* ScTi7N8 (Fm-3m): r2SCAN formation energy per atom -1.97 eV per atom
* calcium gallium silicide CaGa$_2$Si$_2$ (No. 164): r2SCAN ρ 3.75 g/cm3, energy above the convex hull of competing phases 100 meV atom⁻¹, cohesive energy 3.68 eV per atom, electronic DOS g(E$_F$) 0.15 per eV per atom
* CuTiO3 (P-1): r2SCAN+U net magnetization 0.00 μ_B/atom
* FeGe (P4/mmm): r2SCAN atomic volume 12.7 Å³/atom; vs expt.: FeGe (P213): volume 12.89 Å³/atom (diffraction)
* KSbTe (No. 11): r2SCAN with spin-orbit coupling E$_{inv}$ (r2SCAN, negative for inverted bands) 0.00 eV
* GeOTh (No. 141): r2SCAN net magnetization 0.00 μ_B/atom
* AsBi$_3$Te$_3$ (No. 6): r2SCAN+rVV10 calculated band gap E$_g$ 0.35 eV
* Be2SnSiP4 (I-4), interstitial H: r2SCAN (remark: may include the filling of a band) single-atom hydrogen binding energy in the host -1.75 eV
* lanthanum indium aluminum oxide La$_2$InAlO$_6$ (No. 14): HSE06 formation energy per atom -2.98 eV per atom
* AlGaO$_5$Si (No. 62): r2SCAN formation energy per atom -2.81 eV per atom
* AsCsHfS (No. 11): r2SCAN net magnetization 0.00 μ_B/atom
* Fe8SnSe18 (P-1): r2SCAN+rVV10 atomic volume 17.4 Å³/atom
* Ba$_{20}$O$_{21}$ (No. 87): r2SCAN ρ 5.93 g/cm3, energy above the convex hull of competing phases 8 meV atom⁻¹, cohesive energy 5.15 eV per atom
* CaSn$_3$ intermetallic (No. 166): r2SCAN atomic volume 31.8 Å³/atom; vs expt.: CaSn3 (Pm-3m): volume 26.49 Å³/atom (diffraction)
* PbMo3O6(PO4)2 (P21/m): r2SCAN+U net magnetization 0.00 μ_B/atom
* Cu$_2$HfSb$_4$Sn$_8$Zr (No. 139): r2SCAN atomic volume 24.7 Å³/atom
* Br$_2$Gd$_3$KO$_4$ (No. 123): HSE06 calculated E$_g$ (direct) 3.49 eV, bandgap calculated with spin–orbit coupling (SOC) 2.76 eV
* sodium gallium sulfide Na$_7$Ga$_9$S$_{16}$ (No. 1): HSE06 calculated E$_g$ (direct) 3.26 eV, bandgap calculated with spin–orbit coupling (SOC) 3.03 eV
* lutetium gold oxide LuAuO$_2$ (No. 166): r2SCAN B$_0$ 134 GPa
* barium strontium carbide Ba$_3$SrC$_6$ (No. 4), nitrogen substitutional on carbon: a hydrogen-like model (on r2SCAN+rVV10's band mass) (remark: a hydrogen-like estimate) deepest defect transition level, from the nearer of the VBM and CBM 0.07 eV, donor transition level of the dopant below the conduction-band minimum 0.07 eV
* titanium nitride Ti$_7$N$_8$ (No. 42): r2SCAN B$_0$ 257 GPa
* silver bismuth telluride AgBi$_2$Te$_4$ (No. 166): r2SCAN atomic volume 32.1 Å³/atom
* nickel gallium silicide Ni$_3$GaSi$_5$ (No. 44): r2SCAN net magnetization 0.00 μ_B/atom
* CaMg2Pt (Pnma), (011) surface: r2SCAN WF 2.75 eV